Simulation summary

* Ca5Mg4V6O24 (I4122): r2SCAN+U+rVV10 V/N 12.1 A^3/atom
* Th2CAs (I-42d), (100) surface: r2SCAN+rVV10 surface energy σ 1.49 J m⁻²
* BaTa12S8 (C2): r²SCAN shear modulus 41 GPa, E 103 GPa
* InTe (P-62c): r²SCAN calculated Eg 1.10 eV; vs measured: InTe (I4/mcm): band gap = 0.22 eV (polycrystal, optical absorption)
* Ca2TiGeO6 (P21/c), substitutional Sb on the Ti site (Sb_Ti): the study of a defect in HSE06 (with r2SCAN's lattice and size correction) HSE06 depth of the Sb donor level below the CBM 0.62 eV, defect acceptor charge transition level (CTL) relative to EV from the HSE06 hybrid functional 4.60 eV, HSE06 energy separation between the deepest defect level and the nearest band edge 0.62 eV
* Li3LaAs2 (P-3m1): r²SCAN net magnetization 0.00 μ_B/atom
* Cr2B9P13 (P3m1): HSE calculated Eg 0.87 eV
* Zn2InAl3Se8 (P1): HSE calculated Eg 2.86 eV
* Bi6TeO12 (R-3): r2SCAN+rVV10 shear modulus 25 GPa, E 68 GPa
* TiO2 (C2/m): r2SCAN+U B0 150 GPa; vs measured: TiO2 (P42/mnm): bulk modulus = 213 GPa (Hill average of measured elastic constants)
* K2SiAs2 (Ibam): r2SCAN+rVV10 weighted surface energy of the Wulff shape 0.37 J m⁻², Wulff area fraction of the main facet family 31 %, Wulff shape flatness 1.16, elongation of the equilibrium crystal shape 1.58, sphericity of the equilibrium crystal shape 0.89, formation energy of a 5-nanometer particle -0.492 eV/atom
* Gd3ZrO5N (Cmc21): HSE (remark: the magnetic order is undecided) largest atom-resolved magnetic moment 6.87 μB, saturation magnetisation μ_0M_s 0.00 T, energy gain of the FM state over the most stable alternative spin configuration -2 meV per magnetic atom
* InGaTe2 (P63mc): r2SCAN+rVV10 ΔHf -0.40 eV/atom
* RaSn12Te13 (R-3): r2SCAN+rVV10 B0 40 GPa
* FeV3N4 (P63/mmc): r²SCAN V/N 8.5 A^3/atom
* (0001)-oriented MgHfGe3O9 surface (R-3): r²SCAN surface energy σ 1.10 J m⁻²
* Y2V2Si3O12 (I41/acd): r2SCAN+U+rVV10 V/N 11.2 A^3/atom
* Mg11PdW12O48 (P2): r2SCANh (remark: the magnetic order is undecided) net magnetization 0.03 μ_B/atom
* Co8Rh (I4/mmm): r²SCAN ΔHf 0.01 eV/atom
* SrYGe (I4/mmm): r²SCAN calculated Eg 0.00 eV
* Sr4LaSbTe2Se2 (R3m): r2SCAN+rVV10 B0 43 GPa
* NaZn2AlO4 (Pmn21): HSE net magnetization 0.00 μ_B/atom
* (10-1)-oriented Mn2Fe6GeAs7 surface (Pm): RPBE (remark: on the second side of (10−1), nearest to Fe) RPBE energy barrier for dissociative chemisorption of H2(g) 0.24 eV, transition-state energy ETS for dissociative adsorption of H2 with the RPBE functional 0.24 eV
* cubic LaAlO3: r²SCAN net magnetization 0.00 μ_B/atom
* Ti2TcSi2 (P4/mbm): r²SCAN net magnetization 0.00 μ_B/atom
* β-AgAlO2: derived from HSE06, and from the study of doping limits (r2SCAN, against HSE06's band edges) energy difference between the n-type and p-type doping limits 2.40 eV
* YBiO3 (R-3): r²SCAN V/N 17.3 A^3/atom
* (010)-oriented Nd2NiIn surface (Cmcm): r²SCAN (remark: on (010), with the saddle 0.65 eV below the gas) r²SCAN barrier height Eb for dissociative chemisorption of gaseous N2 0.00 eV
* Li6Nb5WOF35 (P1), (001) surface: band alignment in G0W0 (on r2SCAN's bands) IP (G0W0) 12.25 eV, depth of the G0W0 conduction band minimum below the vacuum level at the most stable surface 4.08 eV
* (210)-oriented MgZnO2 surface (Pna21): r²SCAN surface energy σ 1.34 J m⁻²
* CuIn2Al2F15 (P-1): r2SCAN+rVV10 largest atom-resolved magnetic moment 1.21 μB, energy gain of the FM state over the most stable alternative spin configuration -57 meV per magnetic atom
* W8Sb16O47Se (P1): r2SCANh net magnetization 0.00 μ_B/atom